{"formula": "Mg2CdO3", "sg": "Immm", "xc": "HSE06 hybrid DFT", "computed minimum vertical gap between the valence and conduction bands [eV]": 4.22}
{"formula": "SrCa2O3", "sg": "P-3m1, trigonal", "xc": "HSE06 hybrid DFT", "computed minimum vertical gap between the valence and conduction bands [eV]": 5.31}
{"formula": "Cd4ZnSe5", "sg": "R3m", "xc": "HSE06+D3", "computed minimum vertical gap between the valence and conduction bands [eV]": 1.63, "computed SOC-corrected band gap [eV]": 1.49, "mass density [g/cm3]": 5.68, "energy relative to competing phases [meV atom⁻¹]": 16}
{"formula": "Cs2ReF7", "sg": "C2/c", "xc": "HSE06 hybrid DFT", "computed minimum vertical gap between the valence and conduction bands [eV]": 4.43}
{"formula": "RbLiCdSe2", "sg": "I-4m2, tetragonal", "xc": "HSE06 hybrid DFT", "computed minimum vertical gap between the valence and conduction bands [eV]": 2.45}
{"formula": "Cd3Hf2O7", "sg": "Cmc2_1, orthorhombic", "xc": "r2SCAN meta-GGA", "computed minimum vertical gap between the valence and conduction bands [eV]": 2.51}
{"formula": "Li2CdSnS4", "sg": "I-4, tetragonal", "measured": "Li2CdSnS4 (Pmn21): band gap 3.26 eV (powder, diffuse reflectance)", "xc": "HSE06 hybrid DFT", "computed minimum vertical gap between the valence and conduction bands [eV]": 3.20}
{"formula": "MgMnSiO4", "sg": "Imma", "xc": "r2SCAN meta-GGA", "computed minimum vertical gap between the valence and conduction bands [eV]": 1.04}
{"formula": "RaYInO4", "sg": "Pca21", "xc": "HSE06 hybrid DFT", "computed minimum vertical gap between the valence and conduction bands [eV]": 3.44, "computed SOC-corrected band gap [eV]": 3.34, "mass density [g/cm3]": 7.13, "energy relative to competing phases [meV atom⁻¹]": 111}
{"formula": "Ag2Ga2TeSe3", "sg": "C2, monoclinic", "xc": "HSE06 hybrid DFT", "computed minimum vertical gap between the valence and conduction bands [eV]": 1.32, "computed SOC-corrected band gap [eV]": 1.23}
{"formula": "Sm3AuO6", "sg": "P-1, triclinic", "xc": "r2SCANh", "remark": "4f levels left out", "computed minimum vertical gap between the valence and conduction bands [eV]": 3.19, "computed SOC-corrected band gap [eV]": 3.15}
{"formula": "SnPN3", "sg": "P21", "xc": "HSE06 hybrid DFT", "computed minimum vertical gap between the valence and conduction bands [eV]": 4.25}